Simulation summary

Within rVV10, monoclinic gallium monochloride in C2/m (remark: doubtful: it relaxed to a cell whose proportions differ from the given one's by over 8%; without LO-TO splitting) is found to have a highest optical phonon frequency at Γ of 291 cm⁻¹. Within PET-OMat-S (machine-learned potential), GaY2BP4 in Pm (on the lattice of GaIn2BP4) (remark: without LO-TO splitting) is found to have a highest optical phonon frequency at Γ of 624 cm⁻¹. cubic LaScF6 in Fm-3m was studied in PBEsol (remark: without LO-TO splitting), where its highest optical phonon frequency at Γ equals 592 cm⁻¹. Ba3SnO4 in I4/mmm was studied in PBEsol (remark: without LO-TO splitting), where its highest optical phonon frequency at Γ equals 487 cm⁻¹. β-cristobalite silica in I-42d (+4.5% shear, axes [110] and [001]) was studied in PET-OMat-S+D3(BJ) (machine-learned potential) (remark: without LO-TO splitting), where its highest optical phonon frequency at Γ equals 1085 cm⁻¹. In the lab, unstrained SiO2 (P42/mnm) shows a highest zone-centre phonon of 966.2 cm⁻¹ (Raman). ZrMoS4 in Pm was studied in HSE06+D3(BJ) (remark: without LO-TO splitting), where its highest optical phonon frequency at Γ equals 418 cm⁻¹. Within SevenNet-l3i5 (machine-learned potential), Ta2CoAl3 in R-3m (+1% uniaxial strain along [11-20], other dimensions held) (remark: without LO-TO splitting) is found to have a highest optical phonon frequency at Γ of 582 cm⁻¹. Within PBEsol, rhombohedral Ba3Lu4O9 in R3 (+2.4% biaxial strain parallel to (10-10)) (remark: without LO-TO splitting) is found to have a highest optical phonon frequency at Γ of 642 cm⁻¹. monoclinic Li2ZnIn2Se4S in Cm was studied in PET-OMat-S (machine-learned potential) (remark: without LO-TO splitting), where its highest optical phonon frequency at Γ equals 365 cm⁻¹. trigonal MoTiSiC3 in P3m1 was studied in PBEsol (remark: without LO-TO splitting), where its highest optical phonon frequency at Γ equals 768 cm⁻¹. Within PBEsol, cubic HfAuCu4 in F-43m (at 4 GPa) (remark: without LO-TO splitting) is found to have a highest optical phonon frequency at Γ of 361 cm⁻¹. Within r2SCAN, Ni4Au in R-3m (remark: without LO-TO splitting) is found to have a highest optical phonon frequency at Γ of 280 cm⁻¹. hexagonal ordered ScNiGe0.5Si0.5 in P-6m2 was studied in PBEsol (remark: without LO-TO splitting), where its highest optical phonon frequency at Γ equals 366 cm⁻¹. Within PET-OMat-S (machine-learned potential), hexagonal Al3As2Sb in P63mc (remark: without LO-TO splitting) is found to have a highest optical phonon frequency at Γ of 365 cm⁻¹. Within PET-MAD-S 1.6 (machine-learned potential), orthorhombic ordered In0.75Ga0.25P0.5Sb0.5 in Pmm2 (remark: without LO-TO splitting) is found to have a highest optical phonon frequency at Γ of 306 cm⁻¹. tetragonal NbPd2Al in P4/mmm (at 2 GPa) was studied in r2SCAN (remark: without LO-TO splitting), where its highest optical phonon frequency at Γ equals 319 cm⁻¹.